Formula	Symmetry	Method	Volume per atom [Å³/atom]	observed
tetragonal Mn4 Sc4 Si7	I4/mmm, No. 139	DFT (r2SCAN)	14.9	-
Co2Mn3O8	Pmn21	DFT (r2SCAN)	9.9	volume = 10.16 Å³/atom (diffraction)